## MnCo2Ga3 (P4/mmm, tetragonal), (110)-plane biaxial strain: -1.2%
PET-OMat-S (machine-learned potential) results
ΔE vs. the undeformed cell: 2.648 meV atom⁻¹
average in-plane normal stress (+ tensile, − compressive): -2.907 GPa

## boron monosulfide (Fmm2, orthorhombic)
r2SCAN+D3(BJ) results
remark: without LO-TO splitting
top zone-centre optical mode: 1014 cm-1
measured: BS (rhombohedral layered r-BS, R-3m): highest zone-centre phonon = 1041 cm⁻¹ (powder, Raman scattering)

## barium monosilicide (Cmcm, orthorhombic)
HISS results
calculated energy band gap: 0.00 eV

## Rb2ZrCl6 (R-3)
rVV10 results
calculated min. direct gap: 3.401 eV